DFT results

AuCu₅Sn₆ [C2/m, No. 12], ε_[100] = +0.5%, uniaxial by DFT (PBEsol) → volume 19.1 Å³ per atom
NbMoN₂ [P-3m1, No. 164], under 15 GPa by WC → volume 9.9 Å³ per atom
Pd5NiGe3 [Amm2], -0.8% biaxial strain in the (001) plane by SevenNet-l3i5 (machine-learned potential) → energy relative to the unstrained cell 0.740 meV/atom, mean in-plane stress, positive in tension -0.992 GPa
ordered W₀.₇₅Mo₀.₂₅O₃ [P4, No. 75], ε_[001] = +2%, uniaxial by DFT (PBE) → volume 14.0 Å³ per atom
Ti₃S₅Se [P3m1, No. 156] by HSE06 hybrid DFT → calculated band gap 0.00 eV
SrAg₂ZrSe₄ [Cmm2, No. 35], lattice fixed to that of SrAg₂ZrTe₄ by HSE06 hybrid DFT → calculated band gap 2.15 eV
HfZrSnS₆, isolated sheet, under an in-plane biaxial strain of -1.2% by HSE06 hybrid DFT → ionization energy 7.16 eV
GaAlN2 [R3m], +1% biaxial strain in the (0001) plane by DFT-LDA → volume 10.9 Å³ per atom
LiSbSe₂ [I4₁/amd, No. 141], (100) in-plane biaxial strain of +0.75% by PET-OMat-S+D3(BJ) (machine-learned potential) → energy relative to the unstrained cell 0.891 meV/atom, mean in-plane stress, positive in tension 0.853 GPa
scheelite-type RbTcO₄ by DFT (PBEsol) → lattice constant a 5.821 Å, lattice constant c 13.10 Å, density 3.703 g/cm³, mean distance to the nearest neighbour 1.912 Å; vs lab value: a = 5.758, c = 13.54 Å (diffraction)
VReIrPt [Pmm2], -3% biaxial strain in the (001) plane by DFT (PBE) → density of states within about 0.2 eV of the Fermi level 0.578 states/eV per atom, mean Fermi velocity 4.360 10⁵ m/s, energy relative to the unstrained cell 57.78 meV/atom, mean in-plane stress, positive in tension -22.28 GPa
ordered Cd₀.₅Zn₀.₅Te [P3m1, No. 156] by HSE06@PBE → calculated smallest direct gap 1.579 eV
AsB3O6 [C2], +3% uniaxial strain along [001] by r2SCAN meta-GGA → calculated band gap 4.87 eV
Ge3SiO8 [P2/m], +2.4% biaxial strain in the (010) plane, other dimensions held by PW91 → hole mass (harmonic mean over directions) 1.375 m_e
WMoGe₂Si₂ [P4mm, No. 99] by DFT (PBE) → density of states within about 0.2 eV of the Fermi level 0.165 states/eV per atom, Drude plasma energy (mean over directions) 2.459 eV, Drude plasma energy (in the basal plane) 2.271 eV, Drude plasma energy (along c) 2.796 eV, resistivity times mean free path, ρλ (mean over directions) 47.43 10⁻¹⁶ Ω m², resistivity times mean free path, ρλ (in the basal plane) 55.09 10⁻¹⁶ Ω m²
Ag₃CuCo₂Sn₂ [Amm2, No. 38] by DFT (PBEsol) → spin polarisation near the Fermi level -49.87 %, largest spin moment on one atom 1.268 μB